Relaxed structures from a DFT study of interstitial Ru in LaAlO3 (R-3c)

They can include metastable forms and reference structures, such as a clean host or a free molecule. Learned potentials proposed many of the starting structures, and made any amorphous part.

A periodic cell (Al16La16O48Ru, charge +6, net moment 2 μB), relaxed in HSE06:
81
Lattice="-5.3688 3.0997 8.7405 -5.3688 -3.0997 -8.7405 0 -6.1993 8.7405" pbc="T T T"
La -5.406 -3.146 -5.549
O -4.247 -2.174 -3.566
O -5.391 -4.645 -3.256
O -6.93 -2.439 -3.132
Al -5.398 -3.035 -2.481
O -3.504 -3.568 -1.512
La -2.327 -1.251 -1.32
O -5.081 -1.537 -1.203
La -5.35 -6.238 -1.143
La -8.126 -1.516 -1.103
O -5.955 -3.682 -0.794
Ru -4.283 -2.87 -0.066
Al -5.331 -9.225 0.002
O -4.155 -4.715 0.677
O -2.579 -2.972 0.824
O -5.313 -7.597 1.014
O -4.193 -1.261 0.958
O -6.813 -0.863 0.984
O -1.484 -0.592 1.019
O -8.222 -3.153 1.163
O -9.537 -0.788 1.167
O -6.912 -5.481 1.294
La -6.013 -3.32 1.717
Al -2.688 -1.553 2.207
Al -8.181 -1.462 2.203
Al -5.503 -6.311 2.305
O -3.885 -6.778 3.043
O -1.295 -2.285 3.142
O -2.872 -0.038 3.218
O -8.103 0.065 3.21
La -2.657 -4.668 3.345
O -3.988 -2.502 3.28
O -6.627 -7.188 3.391
O -5.468 -4.75 3.415
O -9.376 -2.328 3.354
O -6.746 -2.168 3.427
La -5.433 0.055 3.391
La -8.264 -4.739 3.465
Al -2.719 -7.723 4.302
Al -0.038 -3.081 4.364
Al -2.729 1.507 4.389
Al -5.335 -3.106 4.521
La -5.383 -6.152 5.448
O -2.692 -6.164 5.429
O -1.443 -3.787 5.365
La -8.007 -1.625 5.355
La -2.746 -1.581 5.415
O -4.17 0.87 5.388
O -8.04 -6.196 5.461
O -9.475 -3.921 5.526
O -6.776 -3.819 5.479
O -5.268 -1.562 5.501
O -6.82 0.665 5.517
O -4.097 -3.93 5.596
Al -8.039 -4.663 6.593
Al -2.644 -4.576 6.559
Al -5.3 -0.034 6.571
O -1.176 -5.335 7.507
O -3.726 -0.676 7.544
O -6.58 -5.437 7.584
La -5.324 -3.197 7.632
O -9.268 -5.482 7.729
O -8.08 -3.106 7.684
O -2.542 -3.007 7.653
O -5.33 1.545 7.668
O -3.861 -5.429 7.817
O -6.39 -0.95 7.791
Al -5.388 -6.194 8.749
Al -7.774 -1.665 8.694
Al -2.851 -1.644 8.837
O -4.245 -2.353 9.71
O -5.336 -4.805 9.939
La -8.035 -4.729 9.852
La -2.707 -4.619 9.879
La -5.331 0.014 9.86
O -6.895 -2.459 10.006
Al -5.41 -3.145 10.948
O -3.937 -3.787 11.97
O -5.374 -1.546 12.017
O -6.597 -3.94 12.144
La -5.32 -3.078 14.16

A periodic cell (Al16La16O48Ru, charge +5, net moment 1 μB), relaxed in HSE06 with forces of up to 0.11 eV/Å left:
81
Lattice="-5.3688 3.0997 8.7405 -5.3688 -3.0997 -8.7405 0 -6.1993 8.7405" pbc="T T T"
La -5.409 -3.139 -5.388
O -6.717 -2.443 -3.297
O -5.167 -4.694 -3.243
O -3.987 -2.312 -3.11
Al -5.393 -3.076 -2.187
La -5.315 -6.514 -1.414
O -6.685 -4.118 -1.156
La -8.101 -1.485 -1.142
O -5.542 -1.491 -1.055
La -2.624 -1.423 -1.128
O -4.384 -3.867 -0.719
Al -2.729 -4.629 -0.002
Ru -5.737 -4.479 0.524
O -6.791 -5.961 0.683
O -4.175 -5.654 0.872
O -9.32 -1.07 0.934
O -7.448 -3.524 1.038
O -3.921 -0.585 1.03
O -1.303 -0.851 1.08
O -6.758 -0.571 1.149
O -2.752 -3.13 1.236
O -5.184 -8.014 1.312
La -5.225 -2.265 1.408
Al -5.326 -6.462 2.225
Al -2.568 -1.488 2.238
Al -8.092 -1.386 2.267
O -5.577 -4.575 2.496
O -9.321 -2.418 3.172
O -8.297 0.123 3.238
O -2.685 0.106 3.211
O -6.711 -6.896 3.289
La -8.1 -4.667 3.258
La -2.655 -4.628 3.288
O -4.038 -6.748 3.435
O -4.014 -2.155 3.384
O -1.305 -2.196 3.358
O -6.673 -2.059 3.357
La -5.35 0.268 3.388
Al -8.033 -7.72 4.375
Al -2.716 -7.704 4.395
Al -5.386 -2.936 4.465
O -4.11 -4.066 5.169
O -9.426 -4.048 5.323
O -6.72 -3.921 5.268
O -6.704 0.69 5.339
O -1.385 -3.851 5.421
La -8.035 -1.497 5.423
La -2.713 -1.529 5.415
O -4.038 0.78 5.436
O -7.966 -6.265 5.537
La -5.392 -6.208 5.506
O -2.549 -6.235 5.544
O -5.313 -1.595 5.669
Al -8.036 -4.644 6.468
Al -2.77 -4.626 6.49
Al -5.407 0.053 6.575
O -8.143 -2.962 7.423
O -3.031 -3.008 7.394
O -4.1 -5.404 7.539
O -5.5 1.67 7.506
O -9.388 -5.425 7.65
O -6.743 -5.237 7.661
La -5.492 -3.07 7.655
O -6.886 -0.636 7.65
O -1.403 -5.302 7.756
O -4.064 -0.528 7.778
Al -5.418 -6.018 8.647
Al -2.913 -1.648 8.594
Al -5.353 3.051 8.765
O -6.829 -2.396 9.746
La -8.051 -4.651 9.809
La -2.761 -4.723 9.829
O -5.308 -4.586 9.828
O -4.085 -2.244 9.821
La -5.465 0.022 9.821
Al -5.412 -3.042 10.886
O -5.516 -1.484 11.908
O -6.734 -3.867 11.988
O -4.046 -3.757 12.067
Al -5.349 -0.004 13.04
La -5.39 -3.127 14.15

A periodic cell (Al16La16O48Ru, charge +4), relaxed in HSE06 with forces of up to 0.24 eV/Å left:
81
Lattice="-5.3688 3.0997 8.7405 -5.3688 -3.0997 -8.7405 0 -6.1993 8.7405" pbc="T T T"
La -5.399 -3.091 -5.468
Al -8.049 -1.542 -4.332
O -3.966 -2.574 -3.422
O -6.662 -2.427 -3.342
O -5.33 -4.806 -3.113
Al -5.364 -3.075 -2.196
Ru -2.401 -2.532 -2.16
O -3.761 -3.544 -1.214
O -5.368 -1.39 -1.209
La -5.408 -6.178 -1.065
La -7.997 -1.523 -1.1
O -6.587 -3.802 -1
La -2.811 -0.853 -0.484
Al -8.054 -4.581 0.005
Al -2.689 -4.621 -0.017
Al -5.351 -9.135 0.103
O -9.5 -0.994 0.843
O -6.754 -5.548 1.024
O -4.089 -5.232 1.042
O -6.801 -0.773 1.003
O -2.516 -3.028 1.102
O -5.135 -7.709 1.188
O -7.956 -3.165 1.215
La -5.449 -3.064 1.178
O -4.205 -0.821 1.243
O -1.31 -0.608 1.251
Al -8.105 -1.521 2.107
Al -5.362 -6.137 2.197
Al -2.675 -1.56 2.331
O -8.274 0.136 2.953
La -8.062 -4.658 3.25
O -5.544 -4.569 3.195
La -2.686 -4.586 3.22
O -9.435 -2.291 3.248
La -5.332 -0.003 3.196
O -6.719 -6.991 3.26
O -3.981 -2.415 3.29
O -6.679 -2.158 3.325
O -2.808 0.038 3.301
O -4.034 -6.735 3.411
O -1.346 -2.218 3.413
Al -0.043 -3.151 4.369
Al -5.315 -3.131 4.378
O -6.682 0.307 5.072
O -3.975 -4.183 5.338
O -9.392 -4.041 5.308
La -8.118 -1.889 5.269
La -5.41 -6.17 5.449
La -2.607 -1.509 5.446
O -7.92 -6.254 5.528
O -1.36 -4.06 5.451
O -6.693 -3.861 5.488
O -4.024 0.834 5.52
O -5.039 -1.718 5.569
O -2.533 -6.861 5.773
Al -8.11 -4.693 6.543
Al -5.223 -0.148 6.476
Al -2.703 -4.464 6.631
O -6.033 1.354 7.305
O -6.766 -0.966 7.405
O -9.52 -5.558 7.542
O -2.779 -2.883 7.495
O -8.315 -3.093 7.583
O -6.79 -5.278 7.724
O -4.091 -5.21 7.722
La -5.387 -3.099 7.652
O -4.026 -0.544 7.787
O -1.405 -5.18 7.863
Al -5.52 -6.115 8.754
O -6.744 -2.38 9.7
La -8.039 -4.572 9.766
O -4.048 -2.322 9.813
O -5.383 -4.662 9.929
La -5.369 0.005 9.85
La -2.738 -4.416 10.023
Al -5.424 -3.059 10.917
O -5.491 -1.47 11.891
O -6.752 -3.803 12.033
O -4.04 -3.752 12.088
Al -8.104 -4.685 12.874
La -5.379 -3.125 14.162

A periodic cell (Al16La16O48Ru, charge +3, net moment 3 μB), relaxed in HSE06 with forces of up to 0.19 eV/Å left:
81
Lattice="-5.3688 3.0997 8.7405 -5.3688 -3.0997 -8.7405 0 -6.1993 8.7405" pbc="T T T"
La -5.348 -3.1 -5.457
Al -5.378 -6.178 -4.36
Al -8.03 -1.57 -4.364
O -5.294 -4.62 -3.304
O -4.114 -2.184 -3.306
O -6.821 -2.385 -3.166
Al -5.424 -3.133 -2.268
La -2.183 -1.226 -1.479
O -3.901 -3.805 -1.18
La -5.365 -6.207 -1.085
La -8.079 -1.551 -1.086
O -6.59 -4 -1.004
O -5.422 -1.58 -1.044
Ru -4.022 -2.325 0.01
O -1.449 -0.649 1.021
O -5.316 -7.708 1.052
O -4.154 -5.289 1.058
O -8.125 -3.082 1.087
O -2.618 -3.068 1.061
O -6.814 -0.675 1.052
O -6.884 -5.526 1.243
O -9.509 -0.821 1.203
O -4.138 -0.842 1.198
La -5.855 -3.419 1.494
Al -5.359 -6.272 2.218
Al -8.109 -1.505 2.214
Al -2.616 -1.515 2.285
O -3.91 -6.903 3.189
O -1.219 -2.263 3.183
O -6.583 -7.142 3.346
La -2.677 -4.66 3.301
O -3.924 -2.464 3.324
O -9.308 -2.43 3.35
O -6.678 -2.228 3.315
O -8.131 -0.011 3.307
La -5.381 0.015 3.324
O -2.745 -0.028 3.321
La -8.169 -4.694 3.39
O -5.463 -4.727 3.402
Al -5.354 -3.099 4.456
O -8.001 -6.167 5.428
O -2.576 -6.12 5.354
O -1.457 -3.705 5.411
La -8.027 -1.563 5.433
O -5.277 -1.537 5.45
O -6.73 0.68 5.441
O -4.101 0.882 5.407
La -5.362 -6.189 5.456
O -6.813 -3.746 5.461
La -2.691 -1.547 5.475
O -9.494 -3.946 5.55
O -4.13 -3.944 5.568
Al -2.68 -4.575 6.54
Al -5.298 -0.043 6.543
Al -8.032 -4.641 6.586
O -1.155 -5.32 7.515
O -6.584 -5.363 7.556
La -5.354 -3.093 7.647
O -3.9 -0.727 7.555
O -3.886 -5.558 7.699
O -9.239 -5.53 7.731
O -8.11 -3.122 7.693
O -2.724 -3.139 7.706
O -6.595 -0.872 7.706
O -5.283 1.535 7.671
Al -5.415 -6.095 8.743
Al -2.741 -1.588 8.718
Al -10.668 -6.159 8.78
Al -7.993 -1.653 8.754
O -5.298 -4.625 9.805
La -2.674 -4.64 9.842
O -4.168 -2.217 9.768
La -5.329 0.002 9.843
La -8.055 -4.653 9.852
O -6.824 -2.384 9.941
Al -5.376 -3.106 10.912
O -3.914 -3.801 11.948
O -6.595 -4.002 12.037
O -5.407 -1.581 12.07
Al -8.055 -4.649 13.041
La -5.24 -3.053 14.108

A periodic cell (Al16La16O48Ru, charge +2, net moment 2 μB), relaxed in HSE06 with forces of up to 0.12 eV/Å left:
81
Lattice="-5.3688 3.0997 8.7405 -5.3688 -3.0997 -8.7405 0 -6.1993 8.7405" pbc="T T T"
La -5.352 -3.1 -5.449
Al -5.375 -6.175 -4.354
Al -8.033 -1.572 -4.369
O -5.277 -4.616 -3.29
O -4.113 -2.18 -3.315
O -6.828 -2.418 -3.197
Al -5.42 -3.107 -2.247
La -2.226 -1.258 -1.444
O -3.897 -3.81 -1.182
La -5.357 -6.191 -1.085
La -8.06 -1.558 -1.077
O -5.493 -1.531 -1.105
O -6.597 -4.005 -1.011
Ru -4.019 -2.323 0.008
O -5.31 -7.708 1.049
O -1.443 -0.642 1.028
O -4.152 -5.3 1.069
O -8.116 -3.078 1.083
O -2.547 -3.116 1.122
O -6.824 -0.662 1.061
O -6.877 -5.523 1.237
O -9.514 -0.823 1.209
O -4.142 -0.837 1.198
La -5.815 -3.391 1.463
Al -5.362 -6.267 2.22
Al -8.108 -1.511 2.214
Al -2.619 -1.541 2.263
O -3.906 -6.903 3.188
O -1.212 -2.23 3.214
O -6.585 -7.146 3.34
La -2.686 -4.647 3.279
O -3.927 -2.467 3.332
O -6.671 -2.226 3.308
O -8.139 -0.015 3.313
La -5.375 0.003 3.305
O -2.763 -0.032 3.306
La -8.149 -4.684 3.376
O -5.468 -4.725 3.401
O -9.302 -2.442 3.351
Al -5.358 -3.1 4.452
O -7.985 -6.168 5.432
O -2.571 -6.123 5.357
O -1.455 -3.702 5.417
O -5.27 -1.533 5.444
O -6.737 0.678 5.449
O -4.106 0.893 5.405
La -5.354 -6.199 5.479
O -9.499 -3.962 5.546
O -6.821 -3.734 5.461
La -8.034 -1.551 5.452
La -2.687 -1.549 5.466
O -4.133 -3.944 5.569
Al -2.678 -4.58 6.538
Al -5.3 -0.037 6.543
Al -8.035 -4.636 6.588
O -1.162 -5.325 7.52
O -3.894 -0.725 7.548
O -6.589 -5.32 7.575
O -9.241 -5.537 7.726
O -3.887 -5.548 7.688
O -8.131 -3.111 7.694
La -5.357 -3.093 7.656
O -2.729 -3.139 7.709
O -6.584 -0.887 7.696
O -5.293 1.531 7.674
Al -5.413 -6.122 8.727
Al -2.738 -1.583 8.723
Al -10.67 -6.164 8.774
Al -7.995 -1.624 8.771
La -8.049 -4.656 9.842
La -2.683 -4.655 9.841
O -5.278 -4.636 9.804
O -4.168 -2.209 9.772
La -5.348 0.011 9.835
O -6.819 -2.427 9.922
Al -5.373 -3.112 10.909
O -6.588 -4.012 12.037
O -3.909 -3.785 11.951
O -5.423 -1.579 12.066
Al -8.05 -4.647 13.045
La -5.258 -3.063 14.122

A periodic cell (Al16La16O48Ru, charge +1, net moment 1 μB), relaxed in HSE06:
81
Lattice="-5.3688 3.0997 8.7405 -5.3688 -3.0997 -8.7405 0 -6.1993 8.7405" pbc="T T T"
La -5.367 -3.109 -5.461
Al -8.038 -1.569 -4.375
O -5.287 -4.592 -3.361
O -4.097 -2.168 -3.29
O -6.807 -2.387 -3.206
Al -5.405 -3.121 -2.243
La -2.298 -1.299 -1.415
O -3.945 -3.929 -1.226
La -5.361 -6.184 -1.085
O -6.637 -4.033 -1.074
La -8.061 -1.563 -1.091
O -5.531 -1.546 -1.099
Ru -4.027 -2.326 -0.002
O -5.285 -7.69 1.009
O -8.095 -3.051 1.032
O -4.131 -5.296 1.104
O -2.523 -3.106 1.096
O -6.807 -0.637 1.097
O -1.418 -0.619 1.071
O -6.865 -5.515 1.206
O -9.495 -0.802 1.186
O -4.109 -0.724 1.223
La -5.757 -3.354 1.413
Al -5.372 -6.261 2.206
Al -8.108 -1.518 2.204
Al -2.649 -1.531 2.24
O -3.936 -6.92 3.198
O -1.248 -2.265 3.204
O -6.613 -7.169 3.285
La -8.143 -4.684 3.342
La -2.694 -4.643 3.257
O -9.334 -2.475 3.291
O -3.957 -2.485 3.287
O -6.697 -2.247 3.304
O -8.17 -0.043 3.337
La -5.377 -0.013 3.287
O -5.499 -4.737 3.405
O -2.767 -0.061 3.358
Al -5.369 -3.101 4.435
Al -0.016 -3.084 4.372
O -2.555 -6.115 5.333
O -7.968 -6.141 5.38
O -5.253 -1.51 5.401
O -6.726 0.694 5.433
O -4.089 0.922 5.447
La -5.361 -6.21 5.479
O -9.489 -3.933 5.537
O -4.119 -3.932 5.54
O -6.801 -3.71 5.496
O -1.442 -3.683 5.453
La -8.046 -1.54 5.451
La -2.688 -1.543 5.459
Al -2.682 -4.59 6.531
Al -5.315 -0.035 6.533
Al -8.04 -4.643 6.574
O -1.19 -5.337 7.531
O -3.924 -5.556 7.633
O -6.614 -5.36 7.572
La -5.367 -3.103 7.646
O -6.616 -0.916 7.641
O -3.928 -0.75 7.551
O -9.271 -5.575 7.663
O -8.138 -3.166 7.733
O -2.77 -3.162 7.728
O -5.328 1.498 7.705
Al -5.399 -6.133 8.733
Al -8.024 -1.619 8.745
Al -2.739 -1.583 8.72
Al -10.684 -6.169 8.758
O -5.285 -4.586 9.745
La -2.693 -4.668 9.823
La -8.057 -4.648 9.832
O -4.152 -2.177 9.815
La -5.362 0.009 9.828
O -6.809 -2.392 9.906
Al -5.383 -3.109 10.904
O -3.934 -3.819 11.942
O -6.622 -4.042 11.982
O -5.456 -1.611 12.098
Al -8.054 -4.651 13.043
La -5.279 -3.068 14.136

A periodic cell (Al16La16O48Ru), relaxed in HSE06 with forces of up to 0.18 eV/Å left:
81
Lattice="-5.3688 3.0997 8.7405 -5.3688 -3.0997 -8.7405 0 -6.1993 8.7405" pbc="T T T"
La -5.38 -3.114 -5.453
Al -8.036 -1.572 -4.375
O -5.296 -4.586 -3.37
O -4.093 -2.172 -3.292
O -6.802 -2.398 -3.219
Al -5.381 -3.11 -2.207
La -2.332 -1.323 -1.39
O -3.952 -3.995 -1.259
La -5.353 -6.175 -1.086
O -6.643 -4.032 -1.078
La -8.052 -1.565 -1.087
O -5.571 -1.513 -1.14
Ru -4.028 -2.326 -0.001
O -5.282 -7.692 1.009
O -8.091 -3.05 1.032
O -4.123 -5.312 1.11
O -2.483 -3.139 1.137
O -6.804 -0.639 1.102
O -1.412 -0.62 1.075
O -6.857 -5.514 1.199
O -9.493 -0.803 1.185
O -4.103 -0.658 1.256
La -5.723 -3.33 1.387
Al -5.372 -6.258 2.206
Al -8.104 -1.521 2.203
Al -2.673 -1.543 2.204
O -3.937 -6.923 3.202
La -2.695 -4.638 3.25
O -1.252 -2.254 3.216
O -6.617 -7.164 3.282
La -8.122 -4.679 3.327
O -9.334 -2.48 3.287
O -3.962 -2.481 3.289
O -6.696 -2.247 3.305
O -8.173 -0.045 3.338
La -5.37 -0.016 3.278
O -5.497 -4.736 3.403
O -2.758 -0.067 3.367
Al -5.37 -3.1 4.43
Al -0.018 -3.08 4.372
O -2.557 -6.116 5.335
O -7.964 -6.141 5.381
O -5.25 -1.508 5.4
O -6.726 0.694 5.433
La -5.358 -6.214 5.489
O -9.488 -3.934 5.535
O -4.117 -3.929 5.536
O -6.801 -3.711 5.494
O -1.437 -3.688 5.455
La -8.053 -1.536 5.459
La -2.673 -1.539 5.45
O -4.088 0.926 5.451
Al -2.683 -4.594 6.532
Al -5.319 -0.032 6.535
Al -8.039 -4.643 6.576
O -1.197 -5.338 7.538
O -3.93 -5.541 7.628
O -6.618 -5.347 7.583
O -6.619 -0.913 7.635
O -3.93 -0.75 7.552
O -9.278 -5.577 7.656
O -8.13 -3.175 7.742
O -2.772 -3.16 7.729
La -5.379 -3.109 7.654
O -5.332 1.498 7.705
Al -5.38 -6.167 8.736
Al -8.043 -1.585 8.742
Al -2.735 -1.579 8.721
Al -10.688 -6.173 8.757
O -5.294 -4.577 9.736
La -2.701 -4.676 9.824
La -8.044 -4.644 9.823
O -4.146 -2.174 9.822
La -5.371 0.013 9.825
O -6.805 -2.405 9.895
Al -5.384 -3.109 10.902
O -3.936 -3.819 11.944
O -6.623 -4.041 11.983
O -5.459 -1.611 12.097
Al -8.053 -4.652 13.048
La -5.3 -3.074 14.151

A periodic cell (Al16La16O48Ru, charge +4, net moment 2 μB), relaxed in HSE06 with forces of up to 0.13 eV/Å left:
81
Lattice="-5.3688 3.0997 8.7405 -5.3688 -3.0997 -8.7405 0 -6.1993 8.7405" pbc="T T T"
La -5.38 -3.09 -5.472
Al -8.038 -1.542 -4.325
O -3.889 -2.709 -3.441
O -6.58 -2.416 -3.384
O -5.323 -4.838 -3.068
Al -5.354 -3.085 -2.165
O -5.39 -1.361 -1.237
La -5.434 -6.205 -1.053
O -3.82 -3.443 -1.072
La -7.982 -1.518 -1.086
O -6.635 -3.777 -1.016
La -2.822 -0.882 -0.489
Al -8.055 -4.591 0.014
Al -2.721 -4.607 -0.02
Al -5.355 -9.151 0.1
O -9.474 -0.968 0.855
O -6.736 -5.537 1.01
O -6.773 -0.796 1.016
O -4.062 -5.257 1.083
O -2.479 -3.038 1.128
O -5.149 -7.717 1.181
O -7.962 -3.168 1.224
La -5.432 -3.069 1.155
O -4.188 -0.81 1.229
O -1.304 -0.619 1.261
Al -8.094 -1.516 2.113
Al -5.374 -6.14 2.196
Al -2.667 -1.556 2.335
O -8.213 0.153 2.969
O -6.761 -6.974 3.232
La -8.071 -4.688 3.241
O -5.553 -4.57 3.197
La -2.696 -4.573 3.216
O -9.455 -2.271 3.24
La -5.335 -0.038 3.175
O -4.003 -2.404 3.263
O -6.698 -2.175 3.336
O -2.806 0.04 3.31
O -4.102 -6.78 3.432
O -1.361 -2.219 3.446
Al -0.053 -3.164 4.374
Al -5.317 -3.12 4.373
O -6.523 0.561 5.058
O -9.383 -4.063 5.283
O -3.969 -4.143 5.332
La -8.148 -1.961 5.253
O -7.896 -6.252 5.528
La -5.405 -6.146 5.459
O -1.348 -4.091 5.454
O -6.674 -3.866 5.509
O -5.046 -1.666 5.532
La -2.586 -1.498 5.459
O -3.929 0.831 5.602
O -2.643 -6.852 5.775
Al -8.121 -4.706 6.548
Al -5.172 -0.126 6.492
Ru -7.728 0.499 6.484
Al -2.708 -4.477 6.625
O -6.826 -1.019 7.276
O -6.029 1.296 7.398
O -9.542 -5.569 7.52
O -2.772 -2.896 7.499
O -8.366 -3.088 7.575
La -5.378 -3.086 7.637
O -6.815 -5.271 7.746
O -4.104 -5.21 7.716
O -4.067 -0.6 7.829
O -1.415 -5.207 7.855
Al -5.521 -6.107 8.751
O -6.705 -2.346 9.624
La -8.042 -4.549 9.756
O -4.016 -2.35 9.844
O -5.392 -4.657 9.932
La -5.367 0.028 9.86
La -2.746 -4.435 10.017
Al -5.43 -3.049 10.91
O -5.488 -1.452 11.87
O -6.822 -3.709 11.983
O -4.082 -3.779 12.119
Al -8.105 -4.634 12.849
La -5.403 -3.155 14.166

A periodic cell (Al16La16O48Ru, charge +3, net moment 1 μB), relaxed in HSE06 with forces of up to 0.14 eV/Å left:
81
Lattice="-5.3688 3.0997 8.7405 -5.3688 -3.0997 -8.7405 0 -6.1993 8.7405" pbc="T T T"
La -5.38 -3.088 -5.457
Al -2.74 -1.556 -4.322
O -5.238 -4.562 -3.368
O -4.179 -2.053 -3.255
O -6.835 -2.379 -3.176
Al -5.341 -3.058 -2.206
O -3.683 -3.834 -1.252
La -5.388 -6.227 -1.085
La -8.029 -1.553 -1.09
La -3.117 -0.822 -1.085
O -6.456 -4.016 -1.031
O -5.472 -1.552 -0.985
Al -8.006 -4.643 -0.026
Al -0.064 -0.01 0.033
Al -5.567 0.037 0.107
O -2.404 -3.083 0.851
O -5.276 -7.672 1
O -7.988 -3.063 1.023
O -4.177 -5.196 1.104
La -5.424 -3.083 1.118
O -4.165 -0.785 1.145
O -6.872 -0.654 1.148
O -1.512 -0.514 1.083
O -6.83 -5.478 1.199
O -9.553 -0.855 1.197
Al -2.665 -1.513 2.15
Al -5.372 -6.186 2.183
Al -8.081 -1.566 2.206
O -3.912 -2.542 3.118
O -3.926 -6.899 3.194
O -6.632 -2.287 3.228
O -1.228 -2.251 3.159
O -6.627 -7.139 3.283
La -8.042 -4.682 3.283
La -2.692 -4.669 3.305
O -9.294 -2.522 3.284
La -5.358 -0.008 3.264
O -5.49 -4.713 3.37
O -8.191 -0.073 3.41
O -2.808 -0.062 3.375
Al -5.325 -3.095 4.341
Al -10.724 -3.096 4.363
Al -2.707 1.549 4.384
O -5.139 -1.489 5.284
La -5.491 -6.151 5.374
O -7.962 -6.132 5.37
O -2.617 -6.096 5.425
O -1.376 -3.686 5.422
La -8.07 -1.702 5.362
La -2.599 -1.538 5.405
O -9.473 -3.928 5.542
O -4.048 -3.873 5.459
O -6.751 -3.738 5.527
O -4.156 1.007 5.465
O -6.873 0.525 5.711
Al -2.628 -4.473 6.46
Al -5.146 -0.115 6.464
Al -8.097 -4.695 6.595
O -3.777 -0.711 7.489
O -9.415 -5.727 7.599
O -6.729 -5.426 7.631
O -1.303 -5.347 7.553
La -5.301 -3.218 7.65
O -4.14 -5.25 7.654
O -2.683 -3.098 7.678
O -6.435 -1.277 7.655
Ru -7.365 0.347 7.651
O -8.255 -3.29 7.82
O -5.582 1.26 7.818
Al -8.079 -1.804 8.843
O -5.379 -4.632 9.845
O -4.137 -2.229 9.783
La -8.125 -4.724 9.906
La -2.686 -4.529 9.935
O -6.897 -2.495 10.029
La -5.253 -0.076 9.952
Al -5.411 -3.144 10.968
O -3.928 -3.813 11.939
O -5.45 -1.613 12.085
O -6.599 -4.096 12.187
La -5.38 -3.06 14.194

A periodic cell (Al16La16O48Ru, charge +5, net moment 3 μB), relaxed in HSE06 with forces of up to 0.10 eV/Å left:
81
Lattice="-5.3688 3.0997 8.7405 -5.3688 -3.0997 -8.7405 0 -6.1993 8.7405" pbc="T T T"
La -5.401 -3.135 -5.374
O -6.741 -2.496 -3.26
O -5.12 -4.692 -3.246
O -4.005 -2.281 -3.135
Al -5.364 -3.078 -2.165
La -5.3 -6.528 -1.46
O -6.652 -4.265 -1.174
La -8.104 -1.47 -1.137
O -5.593 -1.476 -1.073
La -2.636 -1.437 -1.128
O -4.323 -3.72 -0.684
Al -2.737 -4.595 -0.026
Ru -5.789 -4.566 0.513
O -6.865 -5.96 0.85
O -4.232 -5.652 0.802
O -9.335 -1.049 0.945
O -7.446 -3.457 0.954
O -3.915 -0.615 1.01
O -1.307 -0.828 1.085
O -6.757 -0.566 1.146
O -5.191 -7.978 1.305
O -2.703 -3.139 1.268
La -5.215 -2.291 1.409
Al -2.56 -1.489 2.246
Al -5.325 -6.458 2.276
Al -8.085 -1.393 2.254
O -5.513 -4.573 2.538
La -8.082 -4.662 3.244
O -9.308 -2.439 3.157
O -8.29 0.113 3.242
O -2.696 0.103 3.216
La -2.652 -4.617 3.304
O -6.672 -2.075 3.345
O -6.664 -6.933 3.361
O -3.991 -6.744 3.409
O -3.997 -2.168 3.387
O -1.283 -2.17 3.367
La -5.352 0.253 3.379
Al -8.032 -7.728 4.385
Al -2.707 -7.702 4.393
Al -5.383 -2.954 4.449
O -4.115 -4.065 5.198
O -9.427 -4.066 5.307
O -6.727 -3.918 5.266
O -6.715 0.683 5.344
O -1.397 -3.826 5.421
La -8.025 -1.497 5.406
La -2.724 -1.534 5.418
O -4.063 0.802 5.417
O -7.959 -6.269 5.542
La -5.385 -6.215 5.518
O -2.536 -6.232 5.545
O -5.315 -1.594 5.648
Al -8.034 -4.646 6.461
Al -2.771 -4.63 6.504
Al -5.41 0.058 6.565
O -3.051 -3.028 7.441
O -8.158 -2.948 7.405
O -4.098 -5.428 7.546
O -5.513 1.674 7.509
O -9.383 -5.426 7.65
La -5.514 -3.069 7.646
O -6.744 -5.216 7.662
O -6.852 -0.647 7.651
O -4.05 -0.51 7.733
O -1.398 -5.285 7.755
Al -5.433 -6.027 8.648
Al -2.96 -1.624 8.577
Al -5.363 3.065 8.763
O -6.872 -2.418 9.745
La -2.79 -4.758 9.826
La -8.053 -4.653 9.818
O -5.298 -4.582 9.822
O -4.119 -2.188 9.814
La -5.475 0.036 9.819
Al -5.418 -3.038 10.884
O -5.534 -1.483 11.906
O -6.708 -3.883 11.996
O -4.017 -3.738 12.042
Al -5.339 -0.002 13.027
La -5.389 -3.139 14.14
